DFT results

trigonal AsB3P2 in P3m1 by DFT-LDA -> average volume per atom 11.9 Å3/atom
hexagonal BN, shear strain of +2.25% between the [11-20] and [1-100] directions by GFN1-xTB (tight binding) (remark: doubtful) -> mh* (harmonic average over directions) 1.253 m_e
monoclinic Mo3S7TaTe in Cm, (100) plane strained biaxially by -1.5%, remaining dimensions unchanged by vdW-DF-cx (remark: doubtful) -> electronic DOS in a window of about ±0.4 eV centered on the Fermi energy 0.277 states/eV per atom
rhombohedral AlLuO3 in R3c by DFT (PBEsol) -> mass per unit volume 8.344 g/cc, mean nearest-neighbour distance 1.930 Å, cell length a 5.188 Å, unit cell dimension c 12.80 Å, avg. NN distance at the Lu site (6 neighbors) 2.249 Å; vs expt.: AlLuO3 (perovskite, Pnma): density = 8.34 g/cm³ (single crystal)
tetragonal BaO3Zr in I4/m by r2SCAN meta-GGA -> mh* (harmonic average over directions) 2.274 m_e
monoclinic CGe in Cm by r2SCAN meta-GGA -> average volume per atom 12.0 Å3/atom
orthorhombic CrGePd in Pnma by DFT (PBE) -> cell length a 6.211 Å, b-axis lattice constant 3.896 Å, unit cell dimension c 7.677 Å
β-PbO2 in P42/mnm, -3% uniaxial strain along [001] by PW91 -> frequency of the lowest Γ-point optical mode (negative values denote imaginary frequencies) -102.0 cm^-1
orthorhombic O4VZr in Pmc2_1 by HSEsol -> magnetic moment 0.17 μ_B/atom
antiperovskite CCdNi3 by DFT (PBE) -> electronic DOS in a window of about ±0.2 eV centered on the Fermi energy 0.841 states/eV per atom, VRH shear modulus G 62.90 GPa, Hill-averaged Young's modulus 169.5 GPa, stiffness matrix element C11 306.4 GPa, stiffness matrix element C12 123.8 GPa, stiffness matrix element C44 48.82 GPa
rutile F2Mg in P4_2/mnm by DFT (PBE) -> average volume per atom 11.4 Å3/atom; vs expt.: volume = 10.88 Å³/atom (diffraction)
Ti2Cd in I4/mmm, on the lattice of Hf2Cd by MACE-MPA-0 (machine-learned potential) -> frequency of the lowest Γ-point optical mode (negative values denote imaginary frequencies) 75.05 cm^-1
HgZn5S6 in P3m1 by revPBE -> mh* (harmonic average over directions) 0.533 m_e
cubic AgF6FeK2 in Fm-3m, uniaxially strained by +2% along [111] by DFT (PBE) (remark: not the ground state) -> average volume per atom 16.7 Å3/atom
monoclinic C8Si7Sn in Pm, shear strain of +2.25% between the [010] and [001] directions by r2SCAN meta-GGA (remark: without LO-TO splitting) -> highest optical phonon frequency at Γ 927 cm^-1
monoclinic CoIrNi2Si4 in Pm by WC -> calculated band gap 0.00 eV
tetragonal Ba2FeO6Ta in P4/mmm, AFM, alternating (110) planes by HSEsol -> calculated band gap 2.22 eV
tetragonal GeHfO4 in I-4m2, external pressure of 6 GPa by SevenNet-0+D3(BJ) (machine-learned potential) -> average volume per atom 12.1 Å3/atom; vs expt.: GeHfO4 (I41/a) at ambient pressure: volume = 10.34 Å³/atom (diffraction)
orthorhombic GeSiSn in Imm2, uniaxially strained by +3% along [100] by DFT (PBEsol) -> elastic strain energy 5.943 meV per atom, uniaxial stress (tension positive) 2.542 GPa
cubic Al2CoO4 in Fd-3m, under biaxial strain of +3.6% in the (001) plane by DFT (PBEsol) (remark: without LO-TO splitting) -> highest optical phonon frequency at Γ 718 cm^-1; vs expt.: unstrained Al2CoO4 (Fd-3m): highest zone-centre phonon = 755 cm⁻¹ (single crystal, Raman)
orthorhombic Al2InN3 in Cmc2_1, under biaxial strain of -1.5% in the (001) plane by DFT (PBE) -> frequency of the lowest Γ-point optical mode (negative values denote imaginary frequencies) 125.3 cm^-1
trigonal As2CaCd2 in P-3m1 by DFT (PBEsol) -> average volume per atom 23.6 Å3/atom; vs expt.: volume = 23.99 Å³/atom (diffraction)
orthorhombic S6SeZn7 in Imm2, under biaxial strain of -1% in the (001) plane by DFT (PBEsol) -> calculated smallest direct gap 1.756 eV
cubic Cd3Te4Zn in P-43m, uniaxial [110] strain of -3.6%, laterally clamped by DFT-LDA -> frequency of the lowest Γ-point optical mode (negative values denote imaginary frequencies) 29.74 cm^-1